Simulation summary

r2SCAN predicts that CuPdS2 (Pmna, #53) has a crystallographic density D_x of 5.30 g/cm^3, a decomposition energy ΔE_d (compound minus competing phases) of 35 meV per atom, a cohesive energy of 3.82 eV atom⁻¹ and a density of states at the Fermi level of 0.29 per eV per atom. r2SCAN predicts that the (210) facet of florenskyite (TiFeP) has an E_ad of H using r²SCAN of -0.83 eV, an E_ad of S using r²SCAN of -2.18 eV and a difference in adsorption energies (H minus S) at the r²SCAN level of 1.35 eV. r2SCAN gives rock-salt YAs (Fm-3m) an E_form of -1.82 eV atom⁻¹. Experimentally, YAs (Fm-3m) has a formation enthalpy of -324 kJ/mol (298 K, thermochemical tables). G0W0@r2SCAN gives InGaTe3 (Cc, #9) (start: r²SCAN) a smallest vertical quasi-particle gap at the G₀W₀ level with an r²SCAN reference of 1.64 eV and a direct QP gap minus fundamental QP gap (G_0W_0 from r2SCAN) of 0.02 eV.